Simulation summary

When Al3BiAsSb (space group P3m1) is calculated with B3PW91, the calculated band gap E<sub>g</sub> is 0.88 eV.

When indium(I) oxide (space group #224) is calculated with AM05, the electronic density of states near the Fermi level (within about 0.2 eV) is 0.537 states/eV per atom, the elastic stiffness constant C<sub>11</sub> is 62.90 GPa, the elastic stiffness constant C<sub>12</sub> is 42.30 GPa and the elastic stiffness constant C<sub>44</sub> is -10.97 GPa.

We ran r²SCAN+rVV10 on WMoO6 (space group P21/m) (+2% biaxial strain in the (001) plane) and found that its conduction-band effective mass is 0.83 mₑ.

We ran PBE on CuSeO4 (space group Cmcm) (remark: without LO-TO splitting) and found that its highest optical phonon frequency at Γ is 798 1/cm.

When Ga2AlAs2Sb (space group Imm2) is calculated with PBEsol, the formation energy is -0.24 eV/atom.

We ran PBE on FeAgGe<sub>4</sub> (space group #140) and found that its formation energy is 0.08 eV/atom.

We ran PBE on ordered W<sub>0.5</sub>Mo<sub>0.5</sub>N (space group #25) ((010) biaxial strain, ε = -2%) and found that its calculated band gap E<sub>g</sub> is 0.00 eV.

We ran AM05 on nickel (space group #225) and found that its elastic stiffness constant C<sub>12</sub> is 182.3 GPa, its elastic stiffness constant C<sub>44</sub> is 149.6 GPa, its highest spin moment of any atom is 0.583 Bohr magnetons, its Poisson's ratio (Voigt–Reuss–Hill average) is 0.294, its longitudinal sound velocity v<sub>l</sub> (polycrystalline) is 6.269 km/s and its transverse sound velocity v<sub>t</sub> of the polycrystalline aggregate is 3.385 km/s. Measurements on it find a C12 of 150 GPa (rounded values), a C44 of 125 GPa (cubic, single crystal, 298 K), an ordered moment of 0.6 μB (fcc, for Ni, 0 K, neutron diffraction), a Poisson's ratio of 0.3 (fcc), a longitudinal speed of sound of 5.6 km/s (298 K) and a transverse speed of sound of 3 km/s (isotropic).

When AlBN<sub>2</sub> (space group #156) (+3% biaxial strain in (0001), no Poisson relaxation) is calculated with PBEsol, the reciprocal of the direction-averaged inverse hole effective mass is 0.840 mₑ, the strain energy per atom is 26.69 meV per atom and the average in-plane normal stress (+ tensile, − compressive) is 16.38 GPa.

We ran PBE on Zr<sub>2</sub>Nb<sub>6</sub>C<sub>3</sub>N<sub>5</sub> (space group #156) ((0001) biaxial strain, ε = -1.5%) and found that its unit-cell parameter a is 3.026 angstrom, its c-axis lattice parameter is 23.13 angstrom, its crystallographic density D<sub>x</sub> is 7.657 g cm⁻³, its average distance from each atom to its closest neighbor is 2.252 angstrom, its shortest center-to-vertex distance in the Nb coordination polyhedron is 2.224 angstrom and its longest Nb bond length in the first coordination shell is 2.288 angstrom.

When CsSrI3 (space group P1) is calculated with PBE, the conduction-band effective mass is 0.34 mₑ.

We ran r²SCAN on Na<sub>4</sub>V<sub>5</sub>O<sub>12</sub> (space group #147) and found that its net spin moment is 0.24 μB/atom.

When NbV<sub>2</sub>In (space group #40) ((001) biaxial strain, ε = +1.5%) is calculated with PBE, the electronic density of states near the Fermi level (within about 0.2 eV) is 1.442 states/eV per atom, the strain energy per atom is 4.822 meV per atom and the average in-plane normal stress (+ tensile, − compressive) is 2.725 GPa.

When NbWMo (space group #156) (P = 2 GPa) is calculated with PW91, the V/N is 16.4 Å³/atom.

When CuCo6Ni5 (space group P3m1) is calculated with PET-OMat-S (machine-learned potential), the formation energy is 0.00 eV/atom.

We ran LDA on ordered Si<sub>0.5</sub>Ge<sub>0.5</sub> (space group #40) and found that its V/N is 21.1 Å³/atom.

When Sn<sub>7</sub>C (space group #215) ((001) biaxial strain, ε = -4.5%) is calculated with PET-OMat-S (machine-learned potential), the V/N is 29.9 Å³/atom.

When cubic perovskite cesium lead trifluoride (uniaxial strain ∥ [001]: -1%) is calculated with PBEsol, the crystallographic density D<sub>x</sub> is 5.987 g cm⁻³, the average distance from each atom to its closest neighbor is 2.590 angstrom, the shortest center-to-vertex distance in the Pb coordination polyhedron is 2.378 angstrom, the longest Pb bond length in the first coordination shell is 2.406 angstrom and the average Poisson strain is 0.186 %. Measurements on unstrained CsPbF3 (Pm-3m) find a density of 6 g/cm³.

When Rb<sub>3</sub>Ni<sub>2</sub>F<sub>7</sub> (space group #139) is calculated with PBE+U, the net spin moment is 0.00 μB/atom.

We ran rev-vdW-DF2 on HfPdSe4 (space group P2/m) (+3% biaxial strain in the (100) plane) and found that its V/N is 23.2 Å³/atom.

We ran PBE0@PBE on boron phosphide (space group #216) (in the unit cell of BAs) and found that its calculated lowest direct band-gap energy E<sub>dir</sub> is 4.757 eV. Experiment gives BP (F-43m) a smallest direct gap of 4.25 eV (film, photo- and electroreflectance).

We ran r²SCAN+rVV10 on InSc<sub>3</sub>O<sub>6</sub> (space group #8) and found that its calculated band gap E<sub>g</sub> is 4.01 eV.

When SnZnSe<sub>2</sub> (space group #166) is calculated with PBEsol, the crystallographic density D<sub>x</sub> is 6.412 g cm⁻³, the average distance from each atom to its closest neighbor is 2.749 angstrom, the unit-cell parameter a is 3.967 angstrom, the c-axis lattice parameter is 19.50 angstrom and the ⟨d<sub>NN</sub>⟩ (Zn site, 6-fold coordination) is 2.683 angstrom.

We ran PBEsol on InGaSc<sub>2</sub>N<sub>4</sub> (space group #156) (P3m1 chemical order, 20% hetero-pairs) and found that its V/N is 13.7 Å³/atom.

When cubic LAO ((111) biaxial strain, ε = +3%) is calculated with PBE+D3(BJ), the conduction-band effective mass is 0.60 mₑ.

We ran PBEsol on In3AlP2Sb2 (space group R3m) and found that its formation energy is -0.09 eV/atom.

When Hf<sub>2</sub>Nb<sub>3</sub>N<sub>5</sub> (space group #187) is calculated with PBEsol, the calculated band gap E<sub>g</sub> is 0.00 eV.

We ran r²SCAN on ScAlN2 (space group P3m1) (on the lattice of AlGaN2) and found that its calculated lowest direct band-gap energy E<sub>dir</sub> is 3.428 eV.

We ran EAM (force field) on MoAg (space group Cmme) and found that its lowest zone-center optical phonon frequency (negative if imaginary) is 29.55 1/cm.

When In2Ga2SSe3 (space group P3m1) is calculated with SevenNet-0+D3(BJ) (machine-learned potential), the bulk modulus is 32 GPa.

We ran PBEsol on 3R delafossite YCuO<sub>2</sub> (uniaxial strain ∥ [0001]: +1%) and found that its V/N is 15.1 Å³/atom.

We ran r²SCAN on a sheet of Al5InTe3Se3 (+2% biaxial strain in its plane) (remark: doubtful) and found that its E<sub>vac</sub> − E<sub>VBM</sub> is 5.49 eV.